{"formula": "Y2Ni3RhB4C2", "sg": "#21", "xc": "DFT-r2SCAN", "cell volume per atom [Å3/atom]": 11.1}
{"formula": "VTa8", "sg": "#139", "xc": "vdW-DF2", "cell volume per atom [Å3/atom]": 18.6}
{"formula": "LaAu2GeSb", "sg": "#129", "xc": "vdW-DF3-opt1", "cell volume per atom [Å3/atom]": 22.9}
{"formula": "TiAg2Al", "sg": "Fm-3m", "xc": "SevenNet-0 (machine-learned potential)", "cell volume per atom [Å3/atom]": 16.9}
{"formula": "BiNi8CuSn2", "sg": "#156", "xc": "DFT-r2SCAN", "cell volume per atom [Å3/atom]": 13.1}
{"formula": "Mn3Fe2Ni2", "sg": "#44", "case": "at 15 GPa", "xc": "DFT-PBEsol", "remark": "doubtful", "cell volume per atom [Å3/atom]": 9.8}
{"formula": "In7NAs6", "sg": "R3m", "case": "+1.6% biaxial strain in the (0001) plane", "xc": "DFT-PBEsol", "cell volume per atom [Å3/atom]": 26.9}
{"formula": "bcc Hf", "xc": "DFT-r2SCAN", "cell volume per atom [Å3/atom]": 22.2, "experiment": "Hf (P63/mmc): volume = 22.35 Å³/atom (diffraction)"}
{"formula": "In4Al3P5As2", "sg": "#160", "case": "+3% uniaxial strain along [11-20]", "xc": "DFT-HSE06", "cell volume per atom [Å3/atom]": 24.4}
{"formula": "Pd2Cu2Sn", "sg": "#12", "case": "+1% biaxial strain in the (001) plane", "xc": "DFT-r2SCAN", "cell volume per atom [Å3/atom]": 14.8}
{"formula": "ordered NbGa0.75Al0.25", "sg": "#25", "xc": "MS-B86bl", "cell volume per atom [Å3/atom]": 16.5}
{"formula": "V4AgAuS8", "sg": "Cm", "case": "at 4.5 GPa", "xc": "DFT-r2SCAN", "cell volume per atom [Å3/atom]": 18.0}
{"formula": "ordered Bi2Se1.5Te1.5", "sg": "#160", "case": "+0.8% uniaxial strain along [11-20]", "xc": "r²SCAN+D3(BJ)", "cell volume per atom [Å3/atom]": 32.0}
{"formula": "Co3RuAl4", "sg": "#229", "xc": "DFT-r2SCAN", "cell volume per atom [Å3/atom]": 11.8}
{"formula": "HfNbSnS6", "sg": "R3", "xc": "rVV10", "cell volume per atom [Å3/atom]": 22.9}
{"formula": "C26H16O2", "sg": "#14", "case": "+2% biaxial strain in the (010) plane", "xc": "r²SCAN+D3(BJ)-ATM", "cell volume per atom [Å3/atom]": 9.9, "experiment": "unstrained C26H16O2 (P21/c): volume = 10.26 Å³/atom (296 K, diffraction)"}
{"formula": "CaRh3Ge2", "sg": "#191", "case": "-1% uniaxial strain along [0001]", "xc": "DFT-PBEsol", "cell volume per atom [Å3/atom]": 16.7}
{"formula": "Hf3NbC2Si2", "sg": "P-3m1", "case": "P-3m1 order with 17% unlike pairs", "xc": "DFT-PBEsol", "cell volume per atom [Å3/atom]": 14.8}
{"formula": "MnSiAl2", "sg": "#139", "xc": "HSE12s", "remark": "doubtful", "cell volume per atom [Å3/atom]": 15.5}
{"formula": "Sn7S6Se", "sg": "R-3", "xc": "DFT-PBEsol", "cell volume per atom [Å3/atom]": 24.0}
{"formula": "ordered Sn0.8Ge0.2Te", "sg": "#139", "case": "-1.5% uniaxial strain along [001]", "xc": "DFT-PBEsol", "cell volume per atom [Å3/atom]": 29.7}
{"formula": "ordered In0.2Ga0.2Al0.6Sb", "sg": "#160", "xc": "PET-OMat-S (machine-learned potential)", "cell volume per atom [Å3/atom]": 31.4}
{"formula": "Nb2Co3Al", "sg": "#123", "case": "+3% biaxial strain in the (110) plane", "xc": "DFT-r2SCAN", "cell volume per atom [Å3/atom]": 13.3}
{"formula": "YAl5B2N8", "sg": "#156", "xc": "DFT-HSE06", "cell volume per atom [Å3/atom]": 10.1}